Calculated properties

With HSE06, we obtain for Ga4ZrO8 (C2/m) a calculated E$_g$ (direct) of 4.71 eV, a crystallographic density D$_x$ of 5.40 g/cm³ and a formation energy with respect to competing phases of 31 meV atom⁻¹.
With HSE06, we obtain for Cd(HF$_2$)$_2$ (Fddd, No. 70) a calculated E$_g$ (direct) of 7.32 eV and a calculated SOC-corrected band gap of 7.19 eV.
Calculations on SrNi$_4$As$_2$ (R$\bar{3}$m, No. 166) with r2SCAN+rVV10 yield a shear modulus of 34 GPa and a Young modulus of 94 GPa.
With PBEsol, we obtain for Hf$_4$GaN$_2$ (Cmcm, No. 63) an atomic volume of 15 Å³/atom.
With RPBE, we obtain for TiTa$_2$Nb$_2$ (C2/m, No. 12) a N adsorption energy (RPBE) of -2.84 eV.
Calculations on In$_2$Ti$_2$O$_7$ (Fd$\bar{3}$m, No. 227) with HSE06 yield a calculated E$_g$ (direct) of 2.28 eV and a calculated SOC-corrected band gap of 2.06 eV.
With band alignment in G0W0 (on r2SCAN's bands), we obtain for the ScSeS (011) surface (P$\bar{1}$, No. 2) a G0W0 ionization potential of 6.55 eV and an EA (G0W0, most stable surface) of 4.60 eV.
Calculations on Te$_2$SO$_7$ (Pmn2$_1$, No. 31) with r2SCAN+rVV10 yield a crystallographic density D$_x$ of 4.65 g/cm³, a formation energy with respect to competing phases of -45 meV atom⁻¹ and an energy of cohesion of 4.07 eV per atom. When it is measured, the density is 4.61 g/cm³ (calculated from X-ray cell).
With the study of a defect (r2SCAN, against HSE06's band edges), we obtain for a molybdenum-for-magnesium substitution in Mg$_3$CdS$_4$ (P$\bar{4}$3m, No. 215) a mid-gap defect formation energy in the most favourable chemical-potential limit of 2.14 eV.
Calculations on the Tl$_2$CdSiTe$_4$ (110) surface (I$\bar{4}$2m, No. 121) with r2SCAN+rVV10 yield an E$_{vac}$ − E$_{VBM}$ of 4.6 eV.
With r2SCAN (on a learned potential's structures, which DFT didn't relax again where its forces were small, with any size correction from that potential's own relaxations), we obtain for ZnGa$_2$SnO$_6$ (R3, No. 146) a migration barrier E$_m$ for 3D O diffusion by the vacancy mechanism of 1.34 eV.
With r2SCAN, we obtain for Rb24La7VSb16O48 (P-3m1) a crystallographic density D$_x$ of 4.76 g/cm³, a formation energy with respect to competing phases of 31 meV atom⁻¹ and an energy of cohesion of 4.46 eV per atom.
With r2SCAN, we obtain for wolframite-type scandium orthotantalate an atomic volume of 12 Å³/atom.
Calculations on NbTe$_5$ (Cmcm, No. 63) with optB86b-vdW yield an atomic volume of 31 Å³/atom.
With r2SCAN+rVV10, we obtain for CsCl-type YZn a formation energy of -0.4 eV per atom. Experiment gives it a formation enthalpy of -89.7 kJ/mol (give or take 0.023, extrapolated from higher temperatures, at 298 K, from the vapour pressure of zinc).
Calculations on Sc4AgCd3 (P4/mmm) with r2SCAN yield a formation energy of -0.3 eV per atom.